{"compound": "HfTiN₂", "space_group": "P6₃/mmc", "system": "neutral N self-interstitial, 32-atom host supercell, chemical potentials taken from the elemental phases", "method": "WC", "remark": "doubtful: it includes the strain energy of another functional's geometry", "defect formation energy [eV]": 3.06}
{"compound": "Sc₆Ir₅Pt", "space_group": "Cmmm", "system": "neutral Ir vacancy defect (site 2 of 3), 36-atom host supercell, chemical potentials taken from the elemental phases", "method": "r2SCAN meta-GGA", "defect formation energy [eV]": 2.03}
{"compound": "Ta5Mo4Pt", "space_group": "P4/mmm", "system": "(110) surface, 9.1 Å film", "method": "DFT (PBEsol)", "workfunction [eV]": 4.68}
{"compound": "Ca2Ir3AuGe4", "space_group": "P-4m2", "system": "neutral Au vacancy, 40-atom cell, from the pure elements", "method": "DFT-LDA", "remark": "doubtful: it includes the strain energy of another functional's geometry", "defect formation energy [eV]": 0.30}
{"compound": "Zr₅Ge₃O", "space_group": "P6₃/mcm", "system": "neutral O vacancy defect, 36 atoms/cell", "method": "HSE06 hybrid DFT", "DOS within ~0.4 eV of EF [states/eV per atom]": 0.355}
{"compound": "TiBiSe2", "space_group": "P-6m2", "method": "DFT (PBEsol)", "average volume per atom [A^3/atom]": 23.5}
{"compound": "Ca₅As₃", "space_group": "P6₃/mcm", "method": "rSCAN", "DOS within ~0.4 eV of EF [states/eV per atom]": 0.237}
{"compound": "titanium ditelluride", "space_group": "R3̄m", "method": "r²SCAN+D3(BJ)", "average volume per atom [A^3/atom]": 28.0, "experiment": "TiTe2 (P-3m1): volume = 26.76 Å³/atom (diffraction)"}
{"compound": "SrRhCoO6", "space_group": "P312", "system": "neutral Co interstitial, 27-atom cell", "method": "TM", "net spin magnetisation per cell [μB]": 3.114, "largest local spin magnetic moment μ_spin [μB]": 0.390}
{"compound": "Ba₅SrLu₄O₁₀Te₂", "space_group": "I4mm", "method": "r2SCAN meta-GGA", "E_f [eV/atom]": -3.22}
{"compound": "RhSbS₃", "system": "substitutional Ni on the Rh site in a sheet, 1 of 8 replaced", "method": "HSE06+SOC", "remark": "doubtful", "net spin magnetisation per cell [μB]": 2.995}
{"compound": "Ti₄MnIr", "space_group": "P4/mmm", "system": "(101) surface plane, 11.5 Å thick film", "method": "DFT (PBEsol)", "magnetization M [Bohr magnetons per atom]": 0.00}
{"compound": "CsSc2F7", "space_group": "Cmmm", "system": "neutral F vacancy (site 3 of 3), 30-atom cell, from the pure elements", "method": "SevenNet-0+D3(BJ) (machine-learned potential)", "defect formation energy [eV]": 4.35}
{"compound": "NpAl₂", "space_group": "Fd3̄m", "system": "neutral N at an interstitial site, neptunium-rich, 24 atoms/cell", "method": "DFT-LDA", "remark": "doubtful", "defect formation energy [eV]": -3.06}
{"compound": "Hf₃Ta₂Ge₃", "space_group": "P6₃/mcm", "system": "substitutional Sn on the Ge site, 1 of 12 replaced", "method": "r2SCAN meta-GGA", "ΔE_sub [eV]": 1.23}
{"compound": "Ba₃Cu₂Si₄", "space_group": "C2/m", "system": "neutral Si vacancy defect (next to 2 Cu and 1 Si), 27 atoms/cell", "method": "r2SCAN meta-GGA", "average nearest-neighbor outward relaxation at the defect site [angstrom]": 0.331, "largest atomic shift in the host crystal [angstrom]": 0.419}